DFT results

formula, symmetry, case, functional, remark, result, observed
tetragonal Ba3Ti2S6, I4/mmm, -, DFT (PBEsol), -, magnetic moment per atom 0.03 μB/atom, -
purple plague (AuAl2), Fm-3m, -, r2SCAN meta-GGA, -, density of states within about 0.4 eV of the Fermi energy 0.326 states/eV per atom, -
tetragonal Sr2Ni2OSe2F2, I4/mmm, at 12 GPa, DFT (PBEsol), without LO-TO splitting, ω_max(Γ) 525 cm-1, -
B2PAs, P-4m2, -, r2SCAN+D3(BJ), -, volume per atom 12.5 Å³/atom, -
InGa3P2Sb2, P-4m2, -, r2SCAN meta-GGA, -, direction-averaged hole mass mh (harmonic mean) 0.095 m_e, -
ZnO, F-43m, -1.6% biaxial strain in the (110) plane, vdW-DF2, -, calculated Eg^dir 0.624 eV, "unstrained ZnO (zinc blende, F-43m): band gap 3.27 eV"
Sr2PdPtAs2, Pc, -, rev-vdW-DF2, -, density of states within about 0.4 eV of the Fermi energy 0.421 states/eV per atom, -
tetragonal Pd5Cd, P4/mmm, -, DFT (PBEsol), -, second-order elastic constant C33 209.3 GPa; second-order elastic constant C44 85.65 GPa; Poisson's ratio (Hill) 0.383; polycrystalline longitudinal sound velocity 4.505 km/s; S-wave velocity of the polycrystalline material 1.959 km/s; Debye temperature (elastic) 266.1 K, -
monoclinic BaSi4O9, C2, in the PbSi4O9 lattice, HSE06 hybrid DFT, -, calculated band gap 6.52 eV, -
orthorhombic CaCo2SiP, Fmm2, -, r2SCAN meta-GGA, -, density of states within about 0.4 eV of the Fermi energy 0.576 states/eV per atom, -
rhombohedral In3GaSb4, R3m, -, DFT (PBEsol), -, formation enthalpy -0.07 eV per atom, -
orthorhombic Nb5Ag, Cmmm, uniaxial strain ε = +1.5% along [100], HSE06 hybrid DFT, without LO-TO splitting, ω_max(Γ) 239 cm-1, -
tetragonal TiZr2Zn3, P4/mmm, -, r2SCAN+rVV10, -, volume per atom 17.1 Å³/atom, -
monoclinic Cu2CoCrO4, C2/m, +2.4% biaxial (001) strain at constant perpendicular cell length, DFT (PBEsol), -, maximum phonon frequency at Γ (simulation cell) 683.2 cm-1; largest local spin magnetic moment μ_spin 2.425 μB; average in-plane stress (tensile positive) 7.331 GPa, -
tetragonal Hf2RhCu, P4/mmm, -, PET-OMAD-S (machine-learned potential), -, lowest zone-center optical phonon frequency (negative if imaginary) 75.70 cm-1, -
rhombohedral RbLi2PBr6, R-3, -, PET-OMAD-S (machine-learned potential), without LO-TO splitting, ω_max(Γ) 346 cm-1, -
trigonal cesium nonachlorodibismuthate, -, -, DFT-LDA, -, calculated Eg^dir 2.647 eV, "Cs3Bi2Cl9 (Pnma): smallest direct gap 4.42 eV (295 K, continuum onset)"
C15 TaV2, -, -, r2SCAN+SOC, -, density of states within about 0.2 eV of the Fermi energy 1.333 states/eV per atom, -
monoclinic Nb5Co, P2/m, -, r2SCAN meta-GGA, -, volume per atom 16.6 Å³/atom, -
tetragonal Hf4PtPd, P4/mmm, -, MACE-MPA-0 (machine-learned potential), -, lowest zone-center optical phonon frequency (negative if imaginary) 60.63 cm-1, -
tetragonal YLuPBiO8, I-4m2, -, DFT (PBEsol), without LO-TO splitting, ω_max(Γ) 994 cm-1, -
hexagonal iron diboride (FeB2), P6/mmm, -, DFT-LDA, doubtful, volume per atom 6.8 Å³/atom, volume 8.12 Å³/atom (diffraction)
trigonal YScCSe, P-3m1, -, DFT (PBEsol), -, lowest zone-center optical phonon frequency (negative if imaginary) 83.66 cm-1, -
orthorhombic CsRbCaFI3, Imm2, -, MS-B86bl, -, direction-averaged hole mass mh (harmonic mean) 1.309 m_e, -
trigonal GeSi2, P-3m1, at 1 GPa, MS1, -, calculated Eg^dir 1.928 eV, -
orthorhombic InB4P4Sb, Imm2, -, WC, -, density of states within about 0.2 eV of the Fermi energy 0.088 states/eV per atom, -
rhombohedral CdZn6O7, R3m, -, DD-r2SCANH, -, calculated band gap 2.12 eV, -
Y3IrNi2Al3, P-62m, -, r2SCAN meta-GGA, -, crystallographic density Dx 6.525 g/cc; mean nearest-neighbour distance 2.715 Å; cell parameter a 6.946 Å; length of lattice vector c 4.003 Å; average distance from the Ni site to its 9 nearest neighbors 2.829 Å, -
tetragonal CoRu3Ni4, P4/mmm, in the CoPt3Ni4 lattice, PBEsol+SOC, -, density of states within about 0.2 eV of the Fermi energy 1.585 states/eV per atom; largest local spin magnetic moment μ_spin 1.791 μB; maximum absolute site-resolved orbital moment m_orb 0.116 μB, -
tetragonal Ti2Cu, I4/mmm, -, DFT-LDA, -, volume per atom 14.3 Å³/atom, -
Ba4SrAu2S4O4, Immm, -, DFT (PBEsol), -, maximum phonon frequency at Γ (simulation cell) 482.0 cm-1, -
hexagonal Zr3Pt2PdZn3, P-62m, -, WC, -, calculated band gap 0.00 eV, -